| formula | space group | system | theory | remark | volume [Å³/atom] | measured |
|---|---|---|---|---|---|---|
| Hg3STe2 | Imm2 | - | r²SCAN | doubtful | 32.2 | - |
| SnClI | Pnma | +1% [010] uniaxial strain | r2SCAN+rVV10 | - | 31.7 | - |
| Cu3AgGa2Al2Te8 | C2 | - | HSE | - | 28.5 | - |
| C6H6N4O2 | P-1 | (001) in-plane biaxial strain of +1.5% | r2SCAN+D3(BJ) | - | 9.1 | unstrained C6H6N4O2 (P-1): volume 9.31 Å³/atom (153 K, diffraction) |
| HfSn2PtS8 | P3m1 | (0001) in-plane biaxial strain of +3.6% | r2SCAN+rVV10 | - | 22.8 | - |
| FePd2Ni | P2/m | at 4 GPa | GGA-PBEsol | - | 12.8 | - |
| CdAs2S4 | R-3m | - | rev-vdW-DF2 | - | 20.5 | - |
| BaSnCuSe3 | P2_1/m | - | MACE-MPA-0 (machine-learned potential) | - | 28.4 | - |
| MgMn5Se6 | P-62m | - | GGA-PBEsol | - | 22.9 | - |
| W2TiS5Te | Cm | (001) in-plane biaxial strain of -0.5% | GFN1-xTB (tight binding) | doubtful: it relaxed to a cell whose proportions differ from the given one's by over 8% | 17.1 | - |
| V5Ru4Pt | P4/mmm | - | r²SCAN | - | 13.8 | - |
| PbSe2 (lead diselenide) | Pnma | - | r²SCAN | - | 31.6 | - |
| Ta2Re4Mo | C2/m | - | MACE-MPA-0 (machine-learned potential) | - | 15.9 | - |
| La2Pd2Au3 | C2/m | (010) in-plane biaxial strain of -1.5% | r²SCAN | - | 21.5 | - |
| Yb3InC | Pm-3m | -1.5% [111] uniaxial strain | CHGNet 0.3.0 (machine-learned potential) | - | 25.3 | - |
| Co3Ni | R-3m | - | GGA-PBEsol | - | 10.4 | - |
| Ca2Co3As4 | P4mm | - | GGA-PBEsol | - | 16.7 | - |
| Sr2Zr3O8 | C2/m | - | r2SCAN+D3(BJ)-ATM | - | 15.3 | - |
| PuIn2 | Fd-3m | - | DFT-LDA | - | 23.6 | - |
| InSnGaF6 | P3 | - | rev-vdW-DF2 | - | 16.2 | - |
| C4Cl3CoO4Sn | R3 | - | HSE06+D3 | - | 21.1 | - |
| PtV2SnS8 | P2/m | - | BEEF-vdW | doubtful: it relaxed to a cell whose proportions differ from the given one's by over 8% | 21.7 | - |
| Na2TlInCl4 | Imma | - | GGA-PBEsol | - | 26.5 | - |
| NbMoAl6 | P4/mmm | - | mBEEF | - | 15.1 | - |